First-principles data

| Crystal | Symmetry | Case | measured | Functional | Remark | Net moment [μB per atom] |
|---|---|---|---|---|---|---|
| MgVO3 | Cmcm, No. 63 | -2% uniaxial strain along [001] | - | rSCAN | - | 0.2 |
| L21 Co2MnGa | - | - | saturation moment per atom = 1.012 μB (L21 full Heusler (Cu2MnAl type), magnetometry) | DFT (PBEsol) | - | 1.0 |
| Mn3ZnS2Te2 | R3m, No. 160 | on the lattice of Cd3ZnS2Te2 | - | r2SCAN meta-GGA | - | 1.9 |
| Ba2LaRuO6 | P-1, No. 2 | at 4 GPa | - | MS-B86bl | not the ground state | 0.3 |
| L12 Ni3Co | - | - | Co0.25Ni0.75 (alloy, Fm-3m): saturation moment per atom = 0.89 μB | WC | - | 0.9 |
| CoP2O6 | P-31m, No. 162 | - | - | r2SCAN+rVV10 | not the ground state | 0.3 |
| Ti2CoIr2CuGa2 | P-4m2, No. 115 | - | - | DFT-LDA | - | 0.1 |
| K2MnCl4Br2 | I4/mmm, No. 139 | -1.2% biaxial strain in the (001) plane | - | r2SCAN meta-GGA | - | 0.3 |